Computed values

Crystal, Space group, Case, Method, Remark, Result, expt.
Ni₄Pd₄Pt, "I4/mmm, No. 139", -, EAM (force field), -, volume per atom 13 Å³ per atom, -
BaSn2Te3, C2/c, -, GGA-PBEsol, without LO-TO splitting, highest-frequency Γ mode without LO–TO splitting 147 1/cm, -
NaLiZnO2, C2/m, "(100) surface, 10.5 Å film", HISS, -, ionisation energy 5.6 eV, -
CuPtSb, Cmce, -, HSE12s, -, electronic DOS in a window of about ±0.4 eV centered on the Fermi energy 0.306 states/eV per atom, -
tantalum diselenide, "Cmce, No. 64", "ultrathin sheet, 2 ML", r²SCAN+D3(BJ), -, cleavage energy 0.4 J/m², -
gallium(II) sulfide, "R3̄m, No. 166", "Fe-on-Ga substitution, on 1 of 14 sublattice sites", HISS, doubtful, theoretical width of the largest electronic gap close to E_F 1.173 eV, "GaS (3-layer polytype, R-3m): band gap = 2.55 eV (film, room-temperature photoluminescence)"
ZnCo₂Ge, "P4/mmm, No. 123", "(110) facet, film 4.0 angstroms in thickness", HSE, -, electronic DOS in a window of about ±0.2 eV centered on the Fermi energy 0.281 states/eV per atom; electron spin polarization in an energy window around E_F 14.73 %; maximum atom-resolved spin moment 1.978 μ_B, -
In₂ZnTi₉, "P4/mmm, No. 123", "neutral Ti vacancy (site 2 of 4), 24-site supercell", r²SCAN, -, electronic DOS in a window of about ±0.4 eV centered on the Fermi energy 1.226 states/eV per atom, -